Simulation summary

crystal  symmetry  system  lab value  method  remark  result
HfCu2Sr2Se5  No. 12  (010) face, 6.0 Å thick film  -  optPBE-vdW  -  E_vac − E_F 4.36 eV
Zr4NbZn5  P4/mmm  -  -  PET-MAD-S 1.6 (machine-learned potential)  -  minimum optical phonon frequency ω_min at the Γ point (imaginary modes negative) 54.43 cm^-1
In2Pd9La  No. 123  Cd_In, 1 out of 4  -  r2SCAN+D3(BJ)+SOC  doubtful: it includes the strain energy of another functional's geometry  substitutional energy 0.86 eV
Ir3Co4  Imm2  -  -  hybrid DFT (HSE06)  not the ground state  DOS within ~0.4 eV of E_F 0.540 states/eV per atom; spin polarization near E_F -18.61 %; highest spin magnetic moment among all atomic sites 2.216 μB
Cr2NbSe6  No. 12  freestanding sheet, 1-layer-thick film  -  HISS  -  highest spin magnetic moment among all atomic sites 3.096 μB
AlGa3Cu4Sc2  No. 115  Ge_Al, 1 out of 4  -  hybrid DFT (HSE06)  -  DOS within ~0.4 eV of E_F 0.394 states/eV per atom
Hf3S2SeTe3  No. 157  freestanding sheet, 1-layer-thick film  -  rVV10  -  DOS within ~0.2 eV of E_F 0.229 states/eV per atom
AgRuY2C  No. 123  Ta_Y, 1 out of 12  -  DFT (r2SCAN)  -  unit cell dimension a 4.933 Å; lattice parameter c 3.871 Å; average distance from the impurity site to the 2 nearest atoms 2.270 Å; relative change in mean atomic volume -2.245 %
orthorhombic AgCNS  -  Mg_Ag, 1 out of 8  AgCNS (C2/c): band gap 3.4 eV (powder, nanostructure, diffuse reflectance)  HSE12s  -  calculated max. energy gap near E_F 1.340 eV; calculated gap between the highest occupied and lowest unoccupied levels 1.267 eV; total spin magnetic moment of the cell 1 μB; highest spin magnetic moment among all atomic sites 0.128 μB
Sn2CuSeS3  No. 166  neutral Vac_S, 28-atom supercell, referenced to the pure elements  -  r2SCAN+D3(BJ)-ATM  -  defect formation enthalpy ΔH_f 1.55 eV
HfZrVS6  R3  sheet, 2 layers  -  HSE06+D3(BJ)  -  highest spin magnetic moment among all atomic sites 1.044 μB
KAsF6  No. 166  (11-20) face, 3.7 Å thick film  -  hybrid DFT (HSE06)  -  calculated E_g 8.58 eV
Nb2TiN3  No. 187  P_N (next to 6 Nb), 1 out of 12  -  PET-OMat-S (machine-learned potential)  -  substitutional energy 2.98 eV
Hg3S2Se  No. 156  -  -  PET-OMat-S+D3(BJ) (machine-learned potential)  -  atomic volume 27.1 Å^3/atom
PdNiSr6Ca2  No. 38  -  -  DFT (r2SCAN)  doubtful: it includes the strain energy of another functional's geometry  mixing energy relative to CaSr3Pd and CaSr3Ni in the I4mm structure 0.381 meV per atom
Ga2Zn2Y  No. 129  (100) face, 4.1 Å thick film  -  HSE12s  doubtful: it includes the strain energy of another functional's geometry  surface energy γ 1.09 J/m2
Ti2Zr2Hf6Se19Cl  -  freestanding sheet  -  DFT (r2SCAN)  -  E_vac − E_F 5.05 eV
Zn6SSe5  No. 25  Fe_Zn (site 3 of 4), 1 out of 24  -  DFT (PBEsol)  -  total spin magnetic moment of the cell 4 μB; highest spin magnetic moment among all atomic sites 3.179 μB
Ga2Y2La  No. 69  -  -  DFT (PBEsol)  -  DOS within ~0.4 eV of E_F 0.991 states/eV per atom
YPd5Al2  Fmmm  -  -  DFT (PBEsol)  doubtful  DOS within ~0.4 eV of E_F 0.262 states/eV per atom
Zn2CdTe3  No. 44  (010) face, 6.6 Å thick film  -  hybrid DFT (HSE06)  -  calculated E_g 2.33 eV
ZnMoZrHf  No. 99  -  -  MACE-MPA-0 (machine-learned potential)  -  atomic volume 18.7 Å^3/atom
Sc2SbSe  No. 62  (001) face, 20.2 Å thick film  -  DFT (r2SCAN)  -  DOS within ~0.2 eV of E_F 0.715 states/eV per atom
In4PAs3  P2221  Sn substituting for As (site 3 of 3), 1 in 12  -  DFT (LDA)  -  calculated gap between the highest occupied and lowest unoccupied levels 0.000 eV
B2 FeSi  -  Pt_Fe, 1 out of 16  -  DFT (PBEsol)  -  DOS within ~0.4 eV of E_F 0.692 states/eV per atom; spin polarization near E_F 15.28 %; total spin magnetic moment of the cell 1.509 μB; highest spin magnetic moment among all atomic sites 0.161 μB
NpOSe  P4/nmm  neutral Se vacancy, 24-atom cell, from the pure elements  -  MACE-MPA-0 (machine-learned potential)  -  defect formation enthalpy ΔH_f 1.48 eV
HgCdMg2Se4  No. 8  (010) face, 4.3 Å thick film  -  HISS+SOC  -  conduction band minimum below the vacuum level 3.45 eV
PtCa3Sr  No. 221  Ag_Pt, doped with 25% silver  -  DFT (r2SCAN)  -  DOS within ~0.4 eV of E_F 0.717 states/eV per atom
Co6NbTi5  No. 12  Fe_Co (next to 5 Co, 2 Nb and 6 Ti), 1 out of 12  -  hybrid DFT (HSE06)  -  substitutional energy 0.85 eV
AlZn3Ag3  No. 176  -  -  PET-OMat-S (machine-learned potential)  -  formation energy per atom -0.06 eV per atom
MoZr2HfC4  No. 160  neutral Hf_Zr (site 1 of 2), 32-atom supercell, referenced to the pure elements  -  DFT (r2SCAN)  doubtful: the cell's symmetry or starting geometry may have kept it from a lower structure  defect formation enthalpy ΔH_f -0.19 eV
ScZr4N5  -  (110) film, about 10 Å thick ({210} on the underlying cubic axes), with P for the outermost N  -  hybrid DFT (HSE06)  -  DOS within ~0.2 eV of E_F 0.283 states/eV per atom